{"formula": "Sc4Au3In", "sg": "R-3m", "xc": "DFT-PBEsol", "formation enthalpy [eV per atom]": -0.75}
{"formula": "In3NbO4", "sg": "Imm2", "xc": "DFT-r2SCAN", "atomic volume [Å³ per atom]": 18.9}
{"formula": "CoPt3", "sg": "C2/m", "case": "under biaxial strain of +1.2% in the (001) plane", "xc": "DFT-r2SCAN", "lowest optical phonon frequency at Γ (imaginary shown as negative) [cm^-1]": 83.68}
{"formula": "ScPtGa", "sg": "P-6m2", "xc": "LAK", "formation enthalpy [eV per atom]": -1.06}
{"formula": "Sr2AlTaO6", "sg": "P4/mmm", "xc": "DFT-PBEsol", "density [g/cm³]": 6.650, "mean nearest-neighbour (NN) spacing [angstrom]": 2.077, "lattice parameter a [angstrom]": 3.919, "unit cell dimension c [angstrom]": 7.790, "mean distance d_avg of the 12 nearest atoms from the Sr site [angstrom]": 2.774}
{"formula": "RuSi4P4", "sg": "P1", "xc": "DFT-HSE06", "formation enthalpy [eV per atom]": -0.46}
{"formula": "LaYGa2Al2", "sg": "P-3m1", "xc": "WC", "calculated band gap [eV]": 0.00}
{"formula": "Hf3Al5B", "sg": "R32", "xc": "DFT-r2SCAN", "mean density of states in a window of roughly ±0.4 eV centred on EF [states/eV per atom]": 0.358, "maximum zone-centre vibrational frequency of the computational cell [cm^-1]": 476.9}
{"formula": "PuCl3", "sg": "P63/m", "case": "+1.5% biaxial strain in the (0001) plane", "experimental value": "unstrained PuCl3 (P63/m): volume 24.99 Å³/atom (diffraction)", "xc": "SOGGA", "atomic volume [Å³ per atom]": 23.7}
{"formula": "MnCu4In", "sg": "F-43m", "case": "under uniaxial strain of +2% in the [110] direction", "experimental value": "unstrained MnCu4In (P63mc): ordered moment 4.5 μB (for Mn, at 22 K, by neutron diffraction)", "xc": "r2SCAN+rVV10", "mean density of states in a window of roughly ±0.2 eV centred on EF [states/eV per atom]": 0.319, "spin polarisation near the Fermi level [%]": 26.23, "largest atomic spin magnetic moment [μB]": 4.281, "E_strain [meV/atom]": 2.258, "stress along the uniaxial loading direction (positive for tension) [GPa]": 2.778}
{"formula": "BaCdO2", "sg": "P3121", "experimental value": "BaCdO2 (Pnma): volume 16.86 Å³/atom (diffraction)", "xc": "DFT-HSE06", "atomic volume [Å³ per atom]": 19.6}
{"formula": "Ag3AuTeSe", "sg": "Cm", "xc": "r2SCAN+rVV10", "remark": "doubtful: it includes the strain energy of another functional's geometry", "formation enthalpy [eV per atom]": -0.05}
{"formula": "Sc3BrCl2I6", "sg": "Cm", "xc": "vdW-DF3-opt2", "formation enthalpy [eV per atom]": -1.59}
{"formula": "SeO3", "sg": "P2_1/c", "xc": "PET-OMat-S+D3(BJ) (machine-learned potential)", "lowest optical phonon frequency at Γ (imaginary shown as negative) [cm^-1]": 35.05}
{"formula": "AuC2N3", "sg": "Cmcm", "xc": "DFT (LDA)", "remark": "doubtful: it includes the strain energy of another functional's geometry", "formation enthalpy [eV per atom]": 0.31}
{"formula": "AsSI", "sg": "C2/m", "xc": "r2SCAN+D3(BJ)", "effective mass of electrons [m₀]": 0.24}
{"formula": "W3Hg", "sg": "Pm-3n", "xc": "DFT (LDA)", "remark": "doubtful: it includes the strain energy of another functional's geometry", "formation enthalpy [eV per atom]": 0.51}
{"formula": "MgYPt2", "sg": "Fm-3m", "xc": "PET-MAD-S 1.6 (machine-learned potential)", "formation enthalpy [eV per atom]": -1.07}
{"formula": "W2Ta", "sg": "Cmcm", "xc": "DFT-PBEsol", "atomic volume [Å³ per atom]": 16.2}
{"formula": "Be2Zn2S3Se", "sg": "Pm", "xc": "HISS+SOC", "calculated band gap [eV]": 4.06}
{"formula": "Li2LaInO4", "sg": "I-42m", "xc": "r2SCAN+D3(BJ)-ATM", "effective mass of electrons [m₀]": 0.52}
{"formula": "Cu2STe", "sg": "P-4m2", "case": "+1.6% biaxial strain in the (100) plane", "xc": "DFT-HSE06", "mean density of states in a window of roughly ±0.2 eV centred on EF [states/eV per atom]": 0.459, "average electron speed at the Fermi level [10⁵ m/s]": 5.877}
{"formula": "Hg4SeTe3", "sg": "P3m1", "case": "on the lattice of Hg4STe3", "xc": "MACE-MPA-0 (machine-learned potential)", "remark": "without LO-TO splitting", "highest optical phonon frequency at Γ [cm^-1]": 152}
{"formula": "Hf2Ti2O", "sg": "P4/mmm", "case": "under uniaxial strain of -1% in the [110] direction", "xc": "PBEsol+U", "atomic volume [Å³ per atom]": 16.1}
{"formula": "α-NbPd3", "case": "under biaxial strain of -1% in the (110) plane", "xc": "WC", "mean density of states in a window of roughly ±0.2 eV centred on EF [states/eV per atom]": 0.476, "average electron speed at the Fermi level [10⁵ m/s]": 4.518}
{"formula": "Hf3NbN4", "sg": "Pmmm", "xc": "MACE-MPA-0 (machine-learned potential)", "modulus of rigidity (Hill average) [GPa]": 114.2, "polycrystalline Young's modulus (Hill) [GPa]": 300.8, "Poisson's ratio (Voigt–Reuss–Hill average)": 0.316, "longitudinal sound velocity vl (polycrystalline) [km/s]": 5.882, "polycrystalline shear wave velocity [km/s]": 3.048, "θD from elastic constants [K]": 449.3}
{"formula": "PbTi2O5", "sg": "C2", "xc": "Hartree-Fock", "calculated band gap [eV]": 10.97}
{"formula": "WRuAg2", "sg": "Ama2", "xc": "DFT-r2SCAN", "remark": "doubtful", "resistivity ρ at 300 K [μΩ-cm]": 99.3}
{"formula": "HfZrPd2", "sg": "Pmmm", "xc": "DFT-PBEsol", "mean density of states in a window of roughly ±0.2 eV centred on EF [states/eV per atom]": 0.875, "average electron speed at the Fermi level [10⁵ m/s]": 4.248, "ρ × λ (directional average) [10⁻¹⁶ Ω m²]": 8.325}
{"formula": "Cd3HgMn2Te6", "sg": "P3m1", "xc": "DFT (LDA)", "remark": "not the ground state", "formation enthalpy [eV per atom]": -0.01}
{"formula": "CaCu2Zn2B", "sg": "P4/mmm", "xc": "PET-OMat-S (machine-learned potential)", "incompressibility [GPa]": 86}
{"formula": "wurtzite InP", "sg": "P63mc", "case": "-1.6% biaxial strain in the (11-20) plane", "xc": "DFT-PBEsol", "E_strain [meV/atom]": 5.322, "average in-plane normal stress (+ tensile, − compressive) [GPa]": -2.002}